Q: What does r2SCAN, Reuss's bound at 300 K give for Zr6FeGa2 (P-62m)?
A: The Reuss bulk modulus at 300 K by r2SCAN is 100.4 GPa.

Task: estimate the r2SCAN, Reuss's bound at 300 K result for La3GaO6 (Cmc2_1).
Answer: Reuss bulk modulus at 300 K by r2SCAN 117.5 GPa

Task: estimate the r2SCAN, Reuss's bound at 300 K result for BaGd2O4 (Pnma).
Answer: Reuss bulk modulus at 300 K by r2SCAN 111.4 GPa

Q: What does r2SCAN, Reuss's bound at 300 K give for Sm3Mg4Ga4 (Immm)?
A: The Reuss bulk modulus at 300 K by r2SCAN is 57.6 GPa.

Q: What does r2SCAN, Reuss's bound at 300 K give for ordered Hf0.25Ti0.75N (Pm-3m)?
A: The Reuss bulk modulus at 300 K by r2SCAN is 274.1 GPa.

Task: estimate the r2SCAN, Reuss's bound at 300 K result for ScMg2Al (Pmmm).
Answer: Reuss bulk modulus at 300 K by r2SCAN 55.4 GPa

Task: estimate the r2SCAN, Reuss's bound at 300 K result for FeN (F-43m).
Answer: Reuss bulk modulus at 300 K by r2SCAN 164.8 GPa
Experimentally, FeN (P63/mmc) has a bulk modulus of 185 GPa (single crystal, single-crystal synchrotron XRD in a diamond anvil cell).

Q: What does r2SCAN, Reuss's bound at 300 K give for Mg3IrO6 (R-3)?
A: The Reuss bulk modulus at 300 K by r2SCAN is 136.4 GPa.